r²SCAN+rVV10 gives CsSH (P21/m) a separation between the STH level and the top of the valence band of 2.51 eV and a hole self-trapping energy of 0.87 eV. DFT-r2SCAN predicts that a (1 2 0) slab of Cd<sub>7</sub>Hg<sub>8</sub>YO<sub>16</sub> (C2/m, no. 12) has a work function φ of 3.61 eV. DFT-r2SCAN gives a (1 0 1) slab of MoZrGe (Pnma, no. 62) a surface energy of 2.13 J/m2. DFT-r2SCAN gives a (1 1 0) slab of Sn<sub>2</sub>Cu<sub>4</sub>Ca (I4/mcm, no. 140) a surface energy of 1.02 J/m2. DFT-r2SCAN gives MgK<sub>2</sub>Cl<sub>4</sub> (I4/mmm, no. 139) a crystal density of 2.13 g/cm³, an energy relative to the most stable decomposition products of 10 meV/atom and an E<sub>coh</sub> per atom of 3.45 eV/atom. DFT-r2SCAN gives RbBO<sub>2</sub> (R-3c, no. 167) a hydrogenic donor ionization energy E<sub>D</sub> of 363.45 meV, an orbit radius of a donor electron in the hydrogenic model of 4.0 angstrom and a static relative permittivity ε<sub>r</sub> screening a point charge of 5.7. HSEsol predicts that Al<sub>8</sub>Cu<sub>4</sub>Ag<sub>3</sub>RbTe<sub>16</sub> (I-4, no. 82) has a net spin moment of 0.00 μ_B/atom. DFT-r2SCAN gives a (1 1 0) slab of Au<sub>2</sub>Mg (I4/mmm, no. 139) a surface energy of 0.78 J/m2. r²SCAN+rVV10, against HSE06's band edges gives the H interstitial (H<sub>i</sub>) in MgTe (F-43m, no. 216) a distance of the deepest charge transition level from the closer band edge of 1.43 eV, a donor level below the CBM of 1.90 eV, an acceptor ionization energy ΔE<sub>A</sub> from the valence band edge of 1.43 eV and a formation energy of interstitial H⁺ with the Fermi level at the valence band maximum of 0.70 eV. DFT-r2SCAN predicts that Co3Ge5Si (C2/m) has a formation enthalpy of 0.06 eV/atom. r²SCAN+rVV10 gives Cu<sub>2</sub>Y<sub>2</sub>Ge<sub>3</sub> (Cmcm, no. 63) an atomic volume of 18.0 Å3/atom. r²SCAN, against HSE06's band edges gives the H interstitial (H<sub>i</sub>) in Hf<sub>3</sub>Ca<sub>2</sub>O<sub>8</sub> (C2/m, no. 12) a donor level below the CBM of 1.57 eV, an acceptor ionization energy ΔE<sub>A</sub> from the valence band edge of 4.25 eV, a distance of the deepest charge transition level from the closer band edge of 1.57 eV and an E<sub>f</sub>(H_i⁺) at the VBM referenced to H<sub>2</sub>(g) of -2.48 eV. r²SCAN+rVV10 gives GaInAg<sub>2</sub>Te<sub>4</sub> (I-4, no. 82) a formation enthalpy of -0.31 eV/atom. r²SCAN+rVV10 predicts that ZnCd<sub>2</sub>Se<sub>3</sub> (Imm2, no. 44) has a formation enthalpy of -0.75 eV/atom. r²SCAN+rVV10 gives Cd(H<sub>2</sub>PO<sub>3</sub>)<sub>2</sub>·H<sub>2</sub>O (P-1, no. 2) an atomic volume of 10.1 Å3/atom. In the lab, it shows a volume of 10.47 Å³/atom (diffraction). DFT-r2SCAN predicts that Au<sub>3</sub>SrGe (P4/nmm, no. 129) has a net spin moment of 0.00 μ_B/atom.